DFT results

Li2CoGeO4 (P2/m); SevenNet-0 (machine-learned potential); volume: 9.2 Å³/atom
Fe<sub>2</sub>PtNi (Pmm2); PBE; computed band gap: 0.00 eV
L12 Pt<sub>3</sub>Ga; PBEsol; formation energy: -0.45 eV/atom; vs experiment: formation enthalpy -165 kJ/mol (powder, direct synthesis calorimetry at 1373 K)
CoPt<sub>3</sub>Al<sub>6</sub> (P3m1), (0001) in-plane biaxial strain of +2.4%; PBE; density of states within about 0.2 eV of the Fermi level: 0.363 states/eV per atom; energy relative to the unstrained cell: 14.71 meV/atom; mean in-plane stress, positive in tension: 5.944 GPa
MgZn<sub>2</sub>O<sub>3</sub> (Imm2); LDA (remark: doubtful: it includes the strain energy of another functional's geometry); energy relative to the Cm structure: -0.84 meV/atom
MnCoP (P-62m), (0001) in-plane biaxial strain of +2.4%; PBE; strain normal to the (0001) plane: -2.114 %
Ni<sub>2</sub>Ge (P6<sub>3</sub>/mmc), under 3 GPa; PBE+SOC; density of states within about 0.2 eV of the Fermi level: 0.589 states/eV per atom
InAl2N3 (P3m1); MACE-MPA-0 (machine-learned potential); shear modulus (Hill average): 87.03 GPa; Young's modulus (Hill average): 224.3 GPa; elastic constant C11: 317.4 GPa; elastic constant C12: 112.0 GPa; elastic constant C13: 89.84 GPa; elastic constant C33: 375.8 GPa
CoPd (P-6m2), on the lattice of CoCu; PBE; density of states within about 0.2 eV of the Fermi level: 0.877 states/eV per atom; mean Fermi velocity: 3.965 10⁵ m/s; spin polarisation near the Fermi level: -64.87 %; largest spin moment on one atom: 1.889 μB; Drude plasma energy (mean over directions): 7.034 eV; Drude plasma energy (in the basal plane): 7.270 eV; vs experiment: unstrained Co0.5Pd0.5 (alloy, Fm-3m): ordered moment 1.97 μB (for Co, magnetic diffuse neutron scattering)
MgZrRuGa (F-43m); PBEsol; density of states within about 0.2 eV of the Fermi level: 0.615 states/eV per atom; mean Fermi velocity: 4.391 10⁵ m/s
Ti<sub>3</sub>Mn<sub>3</sub>InSb (Amm2); LDA (remark: doubtful); density of states within about 0.2 eV of the Fermi level: 0.958 states/eV per atom; spin polarisation near the Fermi level: -9.22 %; largest spin moment on one atom: 2.206 μB
In<sub>2</sub>GaAl<sub>3</sub>P<sub>6</sub> (P-4m2), (110) in-plane biaxial strain of -1%; PBE; computed smallest direct gap: 1.575 eV
Sc<sub>2</sub>InGa<sub>3</sub>N<sub>6</sub> (Cm); PBE; lattice constant a: 9.616 Å; lattice constant b: 4.466 Å; lattice constant c: 6.514 Å; density: 5.972 g/cm³; mean distance to the nearest neighbour: 2.037 Å; β of the conventional cell: 98.20 °
SrLiMnAs2 (I-4m2); r²SCAN; net magnetic moment: 0.80 μB/atom
AlCl3 (R-3c); PBE; lattice constant a: 6.043 Å; lattice constant c: 16.09 Å; density: 2.611 g/cm³; mean distance to the nearest neighbour: 2.362 Å; shortest distance from Al to another atom: 2.362 Å; vs experiment: AlCl3 (hexagonal): density 2.44 g/cm³ (298 K, fused solid)
BaSr2Sn3O9 (P4/mmm), +0.8% uniaxial strain along [110]; PBEsol; volume: 13.7 Å³/atom
SnZnTe2, sheet, +1.5% biaxial strain in its plane; PBEsol (remark: without LO-TO splitting); highest zone-center phonon frequency: 206 cm-1
La<sub>2</sub>GaAlO<sub>6</sub> (P4/mcc); MACE-MPA-0 (machine-learned potential); highest zone-centre vibration of the computed cell: 703.9 cm⁻¹; energy relative to the I4/m order: 4.434 meV/atom
Pt<sub>4</sub>S<sub>3</sub>Se<sub>5</sub> (P3m1), P3m1 site ordering, fraction of unlike pairs = 38%; PET-OMat-S (machine-learned potential) (remark: doubtful: it includes the strain energy of another functional's geometry); energy relative to the P3m1 order with 25% unlike pairs: 2.326 meV/atom
SrCu2Ga (R-3m), -1% uniaxial strain along [0001]; r²SCAN; volume: 20.6 Å³/atom; vs experiment: unstrained SrCu2Ga (R-3m): volume 20.96 Å³/atom (diffraction)
bilayer Ruddlesden-Popper Sr<sub>3</sub>Mo<sub>2</sub>O<sub>7</sub>; PBE; density of states within about 0.4 eV of the Fermi level: 0.374 states/eV per atom
Sn3STe2 (P-3m1), -1% uniaxial strain along [0001]; PBEsol; volume: 28.3 Å³/atom
W<sub>4</sub>Se<sub>7</sub>S (Cm), (001) in-plane biaxial strain of -3%; PBE; mean electron effective mass: 0.42 m_e
Pt2Mo-type VNi<sub>2</sub> (Immm), (100) in-plane biaxial strain of -1%; MS2 (remark: doubtful: the average over energy may be far from the value at the Fermi level itself, and can even change the other way); density of states within about 0.2 eV of the Fermi level: 0.860 states/eV per atom